Simulation summary

formula, symmetry, theory, volume [Å³/atom], lab value
Ba5BiI5, No. 12, r2SCAN+rVV10, 45.9, -
Sm6Ni16Si7, No. 225, DFT (r2SCAN), 14.2, -
FeNi5Ge3, No. 193, DFT (r2SCAN), 11.7, -
CsYSe2, No. 166, r2SCAN+rVV10, 32.0, -
W2MoCl6, Cmce, r2SCAN+rVV10, 24.6, -
Ba10CuB5N12, No. 12, DFT (r2SCAN), 19.9, -
La5Re2Si2Sb2O3Br, No. 129, r2SCAN+rVV10, 21.7, -
Y2MgGeO6, No. 26, DFT (r2SCAN), 12.5, -
Li2HfGe2, I4/mmm, DFT (PBEsol), 15.9, -
Cr8Se13, No. 143, DFT (r2SCAN), 20.3, -
BaPd2Bi2, No. 11, r2SCAN+rVV10, 26.0, -
Y2Bi2Ni2ThO4, I4/mmm, r2SCAN+rVV10, 17.6, -
Pr13In4As10, No. 71, r2SCAN+rVV10, 28.5, -
Sr8Bi8O19, P21/m, r2SCANh, 19.4, -
EuCoP, No. 194, DFT (r2SCAN), 18.4, -
Ti2Mn2GeAs, Pmc21, DFT (r2SCAN), 14.9, -
Hf3H2S2, I-4m2, DFT (r2SCAN), 14.1, -
Sc2O2Te, No. 139, DFT (r2SCAN), 16.2, -
Li3Ca9Nd3Mg34Zn9, R3m, DFT (r2SCAN), 23.6, -
Pt5GeSb, No. 123, DFT (r2SCAN), 16.6, -
MoSi62Sb, No. 160, DFT (r2SCAN), 20.4, -
SnBi4Po7, No. 164, rev-vdW-DF2, 36.6, -
Ga8SbBr8Cl7, No. 1, rev-vdW-DF2, 30.5, -
Cs4Na2La2H3F9, No. 221, DFT (r2SCAN), 20.1, -
Tl(SO4)F, C2/c, r2SCAN+rVV10, 13.9, -
Sc3InO6, Ia-3, DFT (r2SCAN), 12.2, -
BiFeO4, I41md, r2SCAN+U+rVV10, 12.0, -
YAu3Zn2, No. 194, DFT (r2SCAN), 18.5, -
Ba2AuO3, No. 12, r2SCAN+rVV10, 18.4, -
InAlAs2, No. 33, r2SCAN+rVV10, 25.2, -
ThZnAsN, Pmmn, DFT (r2SCAN), 21.5, -
GaAsO4, Pnma, r2SCAN+rVV10, 11.1, "GaAsO4 (P3121): volume 13.63 Å³/atom (293 K, diffraction)"